Simulation summary

crystal  space group  system  theory  calculated widest band gap in the vicinity of the Fermi level [eV]  calculated energy of the lowest unoccupied state relative to the highest occupied state [eV]  observed
LiBaF3  Pm-3m  -  HSE06@PBE  8.775  8.775  optical gap = 10.08 eV (single crystal, VUV absorption edge)
ordered Ge0.125Si0.875  Pm  P incorporated on the Si sublattice (site 4 of 7), with 14.3% phosphorus  GFN1-xTB (tight binding)  0.318  0.000  -